First-principles data

With LDA, we obtain for Sn₂Pb₄Se₃Te₃ (space group Cm, no. 8) (remark: doubtful: the gap is so narrow that the bands may be crossed or inverted) a theoretical electronic band gap of 0.12 eV.
With LDA, we obtain for In₃GaPAs₃ (space group Pm, no. 6) a volume per atom of 25.5 Å^3/atom.
With PBEsol, we obtain for SrSnTi2O6 (space group I-42m) a volume per atom of 11.8 Å^3/atom.
With PET-OMat-S (machine-learned potential), we obtain for BAlN₂ (space group P4/mmm, no. 123) a volume per atom of 7.2 Å^3/atom.
Calculations on a sheet of HfSSe (-1.6% uniaxial strain along the shortest lattice vector) with LDA yield a lowest zone-center optical phonon frequency (negative if imaginary) of 51.43 cm^-1.
Calculations on ε-titanium monoxide with PBEsol yield a volume per atom of 10.1 Å^3/atom. Measurements on TiO (Fm-3m) find a volume of 9.89 Å³/atom (diffraction).
With PBE, we obtain for TiTaNbRu9 (space group P4mm) a ΔE_f of -0.16 eV per atom.
Calculations on selenium (space group P3₁21, no. 152) (+3% biaxial (0001) strain at constant perpendicular cell length) with PET-OMat-S+D3(BJ) (machine-learned potential) yield a lowest zone-center optical phonon frequency (negative if imaginary) of 104.3 cm^-1.
With WC, we obtain for LaAl₄ (space group I4/mmm, no. 139) an average DOS within approximately ±0.2 eV of the Fermi level of 0.508 states/eV per atom.
With LDA, we obtain for GeSi₉ (space group R3m, no. 160) ((0001) biaxial strain, ε = -1.5%) a lattice parameter a of 3.784 angstrom, a cell parameter along the c axis of 47.33 angstrom, a volumetric mass density of 2.762 g/cm3, an average nearest-neighbor distance ⟨d_NN⟩ of 2.328 angstrom, a shortest Si nearest-neighbour distance of 2.325 angstrom and a largest Si–ligand distance in the first coordination shell of 2.380 angstrom.
With r²SCAN+rVV10, we obtain for NbCu (space group R3̄m, no. 166) (remark: doubtful: it includes the strain energy of another functional's geometry) a ΔE_f of 0.30 eV per atom.
With rigid-ion Morse (force field), we obtain for cubic perovskite STO (ε = -1.5% along [001], all other strain components zero) a lowest zone-center optical phonon frequency (negative if imaginary) of 174.9 cm^-1.
Calculations on a sheet of HfVSe2Te2 (-1% uniaxial strain along a shortest lattice vector) with PBE yield a lattice parameter a of 3.660 angstrom, a unit-cell edge length b of 6.402 angstrom, an average nearest-neighbor distance ⟨d_NN⟩ of 2.637 angstrom, a thickness between the outermost atoms of 3.429 angstrom, a shortest Hf nearest-neighbour distance of 2.615 angstrom and a largest Hf–ligand distance in the first coordination shell of 2.907 angstrom.
Calculations on NbTaTi₂Si₄ (space group Pmm2, no. 25) with PW91 yield an average DOS within approximately ±0.2 eV of the Fermi level of 0.537 states/eV per atom.
Calculations on BaAl2ZrO6 (space group R32) with SevenNet-l3i5 (machine-learned potential) (remark: without LO-TO splitting) yield a highest optical phonon frequency at Γ of 720 cm^-1.
Calculations on MoTaS₄ (space group P6̄m2, no. 187) (with the lattice vectors of MoReS₄) with PBE yield a theoretical electronic band gap of 0.00 eV.
With r2SCAN, we obtain for CoNi₃Ge₂Si₂ (space group Pm, no. 6) (remark: doubtful: it includes the strain energy of another functional's geometry) a ΔE_f of -0.34 eV per atom.
Calculations on a sheet of bismuth(III) sulfide (biaxial in-plane strain ε = +2%) with PBE0@PBE yield a conduction band minimum below the vacuum level of 5.10 eV.
With PBEsol, we obtain for TiSiO4 (space group Cmmm) an electron effective mass of 0.82 m0.
With LDA, we obtain for rock-salt HfN (space group Fm-3m) a volume per atom of 11.2 Å^3/atom. Measurements on HfN (Fm-3m) find a volume of 11.53 Å³/atom (diffraction).
With PBE, we obtain for IrPtAl₂ (space group P4/mmm, no. 123) ((001) biaxial strain, ε = +2%) a lattice parameter a of 2.956 angstrom, a cell parameter along the c axis of 6.604 angstrom, a volumetric mass density of 12.70 g/cm3, an average nearest-neighbor distance ⟨d_NN⟩ of 2.646 angstrom, a shortest Al nearest-neighbour distance of 2.628 angstrom and a largest Al–ligand distance in the first coordination shell of 2.956 angstrom.
With HSE06, we obtain for ZnSnO3 (space group R3c) a theoretical minimum direct band gap of 2.682 eV. Measurements on it find a band gap of 3.4 eV.
With r2SCAN, we obtain for CuAl2-type Ta₂Ni an average DOS within approximately ±0.2 eV of the Fermi level of 0.882 states/eV per atom and a temperature of fusion (T_fus) of 1862 K. In the lab, it shows a melting point of 1788 °C (incongruent).
Calculations on KLiTe (space group P4/nmm, no. 129) with GW (G0W0@LDA) yield a theoretical minimum direct band gap of 3.651 eV.
With PBE, we obtain for rutile iridium dioxide (-2.4% uniaxial strain parallel to [100]) an average DOS within approximately ±0.2 eV of the Fermi level of 0.510 states/eV per atom, a strain energy of 2.135 meV per atom and a uniaxial stress σ (positive in tension) of -2.428 GPa.
With r2SCAN, we obtain for Ta₂V₃Si (space group P6₃/mmc, no. 194) ((0001) biaxial strain, ε = +1.5%) a theoretical electronic band gap of 0.00 eV.
Calculations on Au₄PbSnP₄ (space group Amm2, no. 38) ((001) biaxial strain, ε = -1.5%) with MACE-MPA-0 (machine-learned potential) yield a strain energy of 4.364 meV per atom and a mean in-plane normal stress in the tension-positive convention of -2.232 GPa.
With r2SCAN, we obtain for aluminum antimonide ((001) biaxial strain, ε = +3%) a direction-averaged hole mass m_h (harmonic mean) of 0.179 m0, a strain energy of 13.70 meV per atom and a mean in-plane normal stress in the tension-positive convention of 2.411 GPa. As measured, unstrained AlSb (F-43m) has a hole mass of 0.4 m_e (mean value).
Calculations on MgSiNSb (space group P3m1) (+2% uniaxial strain along [0001]) with PBEsol yield a volume per atom of 19.8 Å^3/atom.
Calculations on ZrTiSi₂ (space group Cmmm, no. 65) with LDA yield an average DOS within approximately ±0.2 eV of the Fermi level of 0.561 states/eV per atom.
Calculations on TaMoN (space group P3m1, no. 156) with SevenNet-l3i5 (machine-learned potential) yield a ΔE_f of -0.51 eV per atom.
Calculations on SnSi₂CGe₂ (space group I4̄m2, no. 119) ((001) biaxial strain, ε = +1.6%) with r2SCAN yield a mean in-plane normal stress in the tension-positive convention of 2.336 GPa.